Q: What does PBEsol give for MgAgAs-type ScAuSn (at 3 GPa)?
A: The lowest q = 0 optical phonon frequency ν_opt (minus sign if imaginary) is 161.5 cm^-1, the mean κ_lat (T = 300 K) is 13.64 W/mK and the average κ_L at 300 K (isotopically pure) is 13.79 W/mK.
Experiment gives ScAuSn (F-43m) at ambient pressure a thermal conductivity of 11 W/(m K) (polycrystal, 295 K, less the electrons' part, flash diffusivity with Dulong-Petit heat capacity).

Q: What does AM05 give for monoclinic InGa2BSb4 [No. 6] (+2% isotropic strain within the (001) plane) (remark: doubtful: the average over energy may be far from the value at the Fermi level itself, and can even change the other way)?
A: The electronic DOS in a window of about ±0.2 eV centered on the Fermi energy is 0.067 states/eV per atom.

Q: What does r2SCAN give for VCo3S4 [P-43m] (on the lattice of VCo3Se4)?
A: The avg. NN distance r_NN is 2.214 angstrom and the mean S-site bond distance (CN = 4) is 2.242 angstrom.

Task: estimate the PET-MAD-S 1.6 (machine-learned potential) result for tetragonal AlB4N5 [No. 82] (+1.5% isotropic strain within the (001) plane).
Answer: mean κ_lat (T = 300 K) 163.9 W/mK, lattice thermal conductivity perpendicular to the c axis at 300 K 165.3 W/mK, phonon thermal conductivity along the c-axis at 300 K 161.0 W/mK and average κ_L at 300 K (isotopically pure) 176.7 W/mK

Task: estimate the rev-vdW-DF2 result for tetragonal Ti2MoNi [No. 123].
Answer: electronic DOS in a window of about ±0.2 eV centered on the Fermi energy 0.923 states/eV per atom and average Fermi velocity 2.885 10⁵ m/s

Task: estimate the PBEsol result for orthorhombic Pd3In [No. 71].
Answer: mean atomic volume 15.6 Å^3/atom

Task: estimate the HSE06 result for MgTi2O4 [Fd-3m].
Answer: lowest q = 0 optical phonon frequency ν_opt (minus sign if imaginary) -69.63 cm^-1

Task: estimate the mBEEF result for tetragonal CaHfPt2 [No. 123].
Answer: formation energy from the elements -1.10 eV per atom

Q: What does PBEsol give for rhombohedral Ba2CaB2O6 [No. 166]?
A: The mean atomic volume is 13.6 Å^3/atom.
When Ba2CaB2O6 (C2/m) is measured, the volume is 13.76 Å³/atom (diffraction).

Q: What does LDA give for BaMg2P2O8 [R-3]?
A: The hole conductivity effective mass (directional harmonic mean) is 2.093 m₀.

Q: What does mBEEF give for tetragonal LaAu4 [No. 139]?
A: The mean atomic volume is 21.2 Å^3/atom.

Task: estimate the r2SCAN+rVV10 result for ZrNi2Cu3 [P6/mmm].
Answer: mean atomic volume 12.9 Å^3/atom

Task: estimate the HSE06 result for monoclinic InGa2BAs3P [No. 8].
Answer: calculated bandgap energy 0.67 eV

Task: estimate the r2SCAN result for cubic Cs2NaAlF6 (+2% isotropic strain within the (001) plane) (remark: without LO-TO splitting).
Answer: top zone-centre optical mode 532 cm^-1

Q: What does MACE-MPA-0 (machine-learned potential) give for orthorhombic ZnAl3 [No. 65] (remark: without LO-TO splitting)?
A: The top zone-centre optical mode is 276 cm^-1.

Task: estimate the PBEsol+D3 result for MgBeSi2As4 [I-4].
Answer: conduction-band effective mass 0.43 m₀

Q: What does r2SCAN0 give for trigonal CdSnTeO6 [No. 149] (same cell size and shape as CdGeTeO6)?
A: The calculated smallest valence-to-conduction band gap at the same k-point is 5.792 eV.

Task: estimate the r2SCAN+rVV10 result for CaBeZn2O4 [I-42m] (remark: doubtful: it relaxed to a cell whose proportions differ from the given one's by over 8%).
Answer: hole conductivity effective mass (directional harmonic mean) 0.911 m₀

Task: estimate the r2SCAN result for orthorhombic ordered Cd0.5Hg0.5Te [No. 31] (at 1 GPa).
Answer: lowest q = 0 optical phonon frequency ν_opt (minus sign if imaginary) 16.21 cm^-1

Task: estimate the PBEsol result for rhombohedral LaBiSc2O6 [No. 146].
Answer: bulk elastic modulus 126 GPa

Q: What does MACE-MPA-0 (machine-learned potential) give for orthorhombic Y2Ir2Cu [No. 71] (under uniaxial strain of -3% in the [010] direction) (remark: without LO-TO splitting)?
A: The top zone-centre optical mode is 195 cm^-1.

Task: estimate the LDA result for tetragonal ordered Mg0.5Hg0.5S [No. 141] (remark: without LO-TO splitting).
Answer: top zone-centre optical mode 293 cm^-1

Q: What does PET-OMat-S (machine-learned potential) give for cubic MgNi4Sb [No. 216]?
A: The formation energy from the elements is -0.12 eV per atom.

Task: estimate the LDA+U result for tetragonal Cu2SiO4 [No. 122] (+1.6% isotropic strain within the (001) plane).
Answer: total magnetic moment per atom 0.29 μB/atom

Q: What does LDA give for TiNiAl2 [Cmcm] (remark: doubtful: the average over energy may be far from the value at the Fermi level itself, and can even change the other way)?
A: The electronic DOS in a window of about ±0.2 eV centered on the Fermi energy is 0.553 states/eV per atom.

Task: estimate the PBEsol+DMFT result for tetragonal ZrV2N [No. 129].
Answer: largest long-lived d-shell local moment in the paramagnetic state 0.411 μ_B, maximum instantaneous local moment of a d shell 1.931 μ_B and quasi-particle mass in units of the bare band mass 1.350

Q: What does r2SCAN give for monoclinic stannic oxide [No. 12]?
A: The mean atomic volume is 14.0 Å^3/atom.
Experimentally, SnO2 (P42/mnm) has a volume of 11.91 Å³/atom (diffraction).

Task: estimate the PBEsol result for tetragonal HfIrRhSn [No. 119].
Answer: Θ_D (elastic) 300.1 K

Q: What does LDA give for rhombohedral scandium triiodide [No. 148] (-3% isotropic strain within the (0001) plane)?
A: The mean atomic volume is 33.2 Å^3/atom.

Task: estimate the PBEsol result for tetragonal SrSnSe2 [No. 123].
Answer: Θ_D (elastic) 240.0 K

Task: estimate the r2SCAN result for Pd3Au [Cmmm].
Answer: electron-phonon coupling constant λ 0.302 and electronic mean free path ℓ at 300 K 9.542 nm

Q: What does PBEsol give for tetragonal ZrMo5C6 [No. 123]?
A: The lowest q = 0 optical phonon frequency ν_opt (minus sign if imaginary) is 72.43 cm^-1.